{"compound": "alpha-scandium(0001) slab", "method": "r2SCAN+rVV10", "vacuum work function [eV]": 3.8, "experiment": "Sc (P63/mmc): work function = 3.5 eV"}
{"compound": "HfPdSi", "space_group": "Pnma", "method": "r²SCAN", "bulk elastic modulus [GPa]": 181}
{"compound": "Mg7CdZn16S24(10-1) slab", "space_group": "Pm", "method": "r²SCAN", "E_surf [J/m²]": 0.5}
{"compound": "silicon monoselenide", "space_group": "Cmc2_1", "method": "r²SCAN", "ρ [g cm⁻³]": 3.47, "formation energy ΔEcp relative to the most competing phases [meV per atom]": 54, "E_coh [eV atom⁻¹]": 3.94}